First-principles data

At the r2SCAN meta-GGA level, FeCu3 [No. 225] shows a magnetic moment per atom of 0.77 μ_B/atom.
At the DFT (PBEsol) level, SnSSe [No. 5] (I212121 ordering) shows an average volume per atom of 29.0 Å³/atom.
At the PW91 level, ordered Sc0.25Al0.75N [No. 221] (at p = 12 GPa) shows a static dielectric constant ε0 of 30.2. In experiments on Sc0.25Al0.75N (alloy, wurtzite, P63mc), the static permittivity is 22 (film, along c, 300 K, capacitance-voltage).
According to MS2, SnCuAg [No. 107] has a DOS near EF (about ±0.2 eV) of 0.280 states/eV per atom and a mean Fermi speed of 10.59 10⁵ m/s.
According to SCAN, ordered MoSe0.25Te1.75 [No. 6] (remark: doubtful) has a hole effective mass (harmonic mean over directions) of 1.965 m_0.
At the B3LYP level, spinel Sc2ZnO4 (-1% (001) biaxial strain) shows a computed direct band gap of 5.224 eV.
At the PET-MAD-S 1.6+D3(BJ) (machine-learned potential) level, cubic perovskite CsCdF3 [Pm-3m] (+2% uniaxial strain along [110]) shows a lowest zone-center optical phonon frequency (negative if imaginary) of 78.04 cm-1.
According to PW91, Ta2ScLuO8 [No. 8] (uniaxial [100] strain of -3%, laterally clamped) has an effective mass of electrons of 0.92 m_0.
According to DFT (PBEsol), Zr3Si3N8 [No. 6] has an avg. NN distance at the Zr site (4 neighbors) of 2.047 angstrom.
According to SCAN, Pb3SSe2 [No. 164] (remark: doubtful: it includes the strain energy of another functional's geometry) has an enthalpy of formation of -0.57 eV/atom.
At the SevenNet-0 (machine-learned potential) level, VZrN2 [No. 187] (remark: without LO-TO splitting) shows a highest-frequency Γ mode without LO–TO splitting of 579 cm-1.
At the PET-MAD-S 1.6 (machine-learned potential) level, Cu8NiSb3 [No. 119] (uniaxial [001] strain of -0.5%) shows an average volume per atom of 14.2 Å³/atom.
According to PET-OMat-S (machine-learned potential), AlInZnO4 [No. 74] (uniaxial [010] strain of -4.5%) has an average volume per atom of 11.3 Å³/atom.
At the PBE0 level, ordered Ba0.5Sr0.5Hf0.5Ti0.5O3 [No. 25] shows a computed direct band gap of 4.976 eV.
According to GW (G₀W₀@PBE), Cd2HgZnS4 [P3m1] (+1.6% biaxial strain in the (0001) plane) has a computed bandgap energy of 1.20 eV.
At the DFT (PBEsol) level, ordered Hf0.5Ti0.5N [No. 187] shows an enthalpy of formation of -1.85 eV/atom.
According to WC, a two-dimensional crystal of CrPCl (in-plane uniaxial ε = +3%, ⊥ shortest lattice translation, other dimensions kept constant) has a magnetic moment per atom of 0.67 μ_B/atom.
At the MACE-MPA-0 (machine-learned potential) level, AlAg [No. 187] shows a lowest zone-center optical phonon frequency (negative if imaginary) of 116.1 cm-1.
At the DFT (PBE) level, InP3O9 [No. 9] shows an a-axis lattice constant of 13.81 angstrom, a lattice parameter b of 6.694 angstrom, a lattice constant c of 9.849 angstrom, a mass density of 3.227 g/cm³, an average nearest-neighbor distance ⟨dNN⟩ of 1.572 angstrom and a β (conventional cell) of 127.4 degrees. Measurements on it find a density of 3.44 g/cm³ (monoclinic, calculated from lattice parameters).
At the DFT (PBE) level, Sn [No. 194] shows an elastic-constant Debye temperature TD of 198.6 K. As measured, Sn (white, I41/amd) has a Debye temperature of 199 K (calorimetric, low-temperature limit).
At the DFT (PBE) level, Ti6CN5 [No. 12] shows an average volume per atom of 9.7 Å³/atom.
At the MACE-MPA-0 (machine-learned potential) level, ordered KMnP0.5As0.5 [No. 99] (remark: doubtful: it relaxed to a cell whose proportions differ from the given one's by over 8%) shows an incompressibility of 17 GPa.
According to revTPSS, a sheet of GeSe2 has a vacuum work function of 5.62 eV.
According to PBE+D3(BJ), ReSTe [No. 187] (at p = 6 GPa) has an a-axis lattice constant of 3.225 angstrom, a lattice constant c of 12.21 angstrom, a mass density of 10.44 g/cm³, an average nearest-neighbor distance ⟨dNN⟩ of 2.539 angstrom, a smallest first-neighbour distance of rhenium of 2.385 angstrom and a d_max from Re to its first coordination shell of 2.693 angstrom.
At the SevenNet-0 (machine-learned potential) level, α-quartz GeO2 [No. 154] (uniaxial [1-100] strain of +0.75%) shows a total energy per atom referenced to zero strain of 0.119 meV per atom and a uniaxial stress σ (positive in tension) of 0.353 GPa.
At the DFT (PBEsol) level, ordered Zr0.5Ti0.5O2 [No. 115] (at p = 12 GPa) shows a volume strain εV of -5.561 %.
At the PET-OMAD-S (machine-learned potential) level, a two-dimensional crystal of GeSb2SeTe3 (+4% in-plane biaxial strain) shows a total energy per atom referenced to zero strain of 15.78 meV per atom and a mean normal membrane stress (tension positive) of 2.717 N/m.
At the DFT-LDA level, a sheet of WMoO6 shows a computed direct band gap of 2.341 eV.
According to HSE06@PBE, KTaO3 [Pm-3m] has a computed bandgap energy of 3.89 eV. As measured, it has a band gap of 3.5 eV (perovskite, approximate).
At the DFT (PBEsol) level, CuSbF4 [Cmmm] shows an average volume per atom of 14.7 Å³/atom.
At the MACE-MPA-0 (machine-learned potential) level, WRuCo6 [P-6m2] shows an average volume per atom of 11.6 Å³/atom.
According to HSE06 hybrid DFT, a sheet of H2MnO2 (-1% biaxial strain in its plane) has a highest spin moment of any atom of 4.598 μ_B.